{"compound": "orthorhombic NdOBr", "space_group": "Cmme", "method": "MACE-MPA-0 (machine-learned potential)", "volume [Å^3/atom]": 20.8, "lab value": "NdOBr (P4/nmm): volume = 20.49 Å³/atom (diffraction)"}